With PBE+D3(BJ), we obtain for orthorhombic BaCl2 (Pnma) a cell parameter a of 7.841 Å, a unit cell dimension b of 4.727 Å, a c lattice constant of 9.436 Å, a theoretical density of 3.954 g/cm³, a ⟨dNN⟩ of 3.112 Å and a smallest separation between any barium atom and another atom of 3.062 Å. Experiment gives it a = 7.878, b = 4.731, c = 9.415 Å (diffraction, on the paper's own axes) and a density of 3.86 g/cm³ (α).

Calculations on GaS (P63/mmc) with PET-OMat-S (machine-learned potential) (remark: doubtful: it includes the strain energy of another functional's geometry) yield an enthalpy of formation of -0.30 eV per atom. When GaS (hexagonal, P63/mmc) is measured, the formation enthalpy is -209.2 kJ/mol (298 K).

With mBJ, we obtain for antifluorite dimagnesium plumbide (at 6 GPa) a calculated band gap of 0.24 eV.

With HSE06@PBE, we obtain for monoclinic Pb₂LaNbO₆ (C2/m) (on the lattice of Ba2LaNbO6) a calculated direct band gap of 3.182 eV.

With PET-OMat-S (machine-learned potential), we obtain for monoclinic Zr₅C₂N₃ (C2/m) a cell volume per atom of 12.5 Å³ per atom.

With PBEsol, we obtain for TeO3 (R-3c) (-4.5% biaxial strain in the (0001) plane, other dimensions held) an ε(0) of 13.7.

With PBEsol, we obtain for orthorhombic Fe₂PtNi (Pmmm) (on the lattice of Ru2PtNi) an average DOS within approximately ±0.2 eV of the Fermi level of 0.682 states/eV per atom, a mean Fermi speed of 4.054 10⁵ m/s, a spin polarization near the Fermi level of -49.96 % and a largest local magnetic moment (spin contribution) of 2.800 μB.

With SevenNet-l3i5+D3(BJ) (machine-learned potential), we obtain for willemite-II trisilicon tetranitride a cell volume per atom of 9.6 Å³ per atom. In the lab, Si3N4 (P63/m) shows a volume of 10.40 Å³/atom (295 K, diffraction).

With HSE06@PBE, we obtain for rock-salt lithium chloride (Fm3̄m) a calculated band gap of 7.76 eV. Experiment gives it a band gap of 9.4 eV (NaCl structure).

With PBEsol, we obtain for Cs4HfGeCl12 (R-3m) a cell volume per atom of 30.1 Å³ per atom.

Calculations on 3R-gallium monoselenide with r2SCAN+D3(BJ) yield a cell parameter a of 3.754 Å, a c lattice constant of 24.09 Å, a theoretical density of 5.040 g/cm³, a ⟨dNN⟩ of 2.443 Å, a minimum first-shell distance around Ga of 2.429 Å and a distance from Ga to its farthest first-shell neighbor of 2.457 Å. As measured, it has a = 3.755, c = 23.92 Å (γ). As measured, GaSe (hexagonal, P63/mmc) has a density of 5.03 g/cm³.

With MACE-MPA-0 (machine-learned potential), we obtain for tetragonal SnAl₂HfO₆ (P4/mmm) a K0 of 192 GPa.

With SevenNet-l3i5 (machine-learned potential), we obtain for Pd2RuCoGe2 (P-6m2) a single-crystal elastic constant C44 of 19.85 GPa.

Calculations on CaF2-type cobalt disilicide with optB86b-vdW yield an average DOS within approximately ±0.2 eV of the Fermi level of 0.346 states/eV per atom and a mean Fermi speed of 7.456 10⁵ m/s.

Calculations on Sn2GeSi (Pmm2) with SevenNet-0 (machine-learned potential) (remark: doubtful: it relaxed to a cell whose proportions differ from the given one's by over 8%) yield a cell volume per atom of 28.3 Å³ per atom.

Calculations on monoclinic B₃AlP₂As₂ (Cm) with PET-OMat-S (machine-learned potential) yield an enthalpy of formation of -0.09 eV per atom.